First-principles data

1. Hf3TiMo2N6 (P-62m): rSCAN (remark: doubtful: it includes the strain energy of another functional's geometry) energy of mixing from HfTiN2 and HfMoN2 in the P-6m2 structure -52.81 meV/atom
2. Y3NbO7 (Cmcm): SevenNet-0+D3(BJ) (machine-learned potential) bulk modulus 140 GPa
3. PtNiSi(11-20) slab (P3m1), 5.8 Å thick layer: RPBE (remark: doubtful: it includes the strain energy of another functional's geometry) surface energy 1.62 J/m²
4. Ti2Co4AgAl (Cmmm), (100) surface, 6.0 Å film: DFT (PBE) work function 4.23 eV
5. hcp Ag (P63/mmc), (0001) surface, 12.0 Å film: DFT-LDA density of states within about 0.2 eV of the Fermi level 0.295 states/eV per atom
6. gamma-Ge3N4: HSE06@PBE calculated band gap 3.33 eV
7. Mo4S2Se3Te3 (P3m1), Vac(S)^× defect (site 2 of 2), 36-atom host supercell, chemical potentials taken from the elemental phases: PET-OMat-S (machine-learned potential) (remark: doubtful: it includes the strain energy of another functional's geometry) defect formation energy 3.04 eV
8. MgZn2O3 (Cm), Cu substituting for Mg (site 1 of 2), 1 in 6: DFT (r2SCAN) calculated widest gap near the Fermi level 0.755 eV, calculated gap between filled and empty levels 0.512 eV [lab value: MgZn2O3 (alloy, P63mc): band gap = 3.99 eV (film, optical transmission)]
9. Ta3Ge5Si(001) slab (C2), 6.7 Å thick layer: DFT (PBEsol) work function 4.36 eV
10. Ba2ZrTiO6 (Fm-3m), Vac(Ba)^× defect, 40-atom host supercell, chemical potentials taken from the elemental phases: DFT (PBE) (remark: doubtful: it includes the strain energy of another functional's geometry) defect formation energy 8.24 eV
11. BP (I-4m2), Vac(B)^× defect, biaxially strained by +1.6% in the (001) plane, supercell of 32 atoms, phosphorus-rich: PET-OMat-S+D3(BJ) (machine-learned potential) defect formation energy 3.06 eV
12. cubic Na2S, S(i)^× defect, 48-site supercell, μ_S at the S-rich limit: DFT (PBE) (remark: doubtful: it includes the strain energy of another functional's geometry) defect formation energy 1.17 eV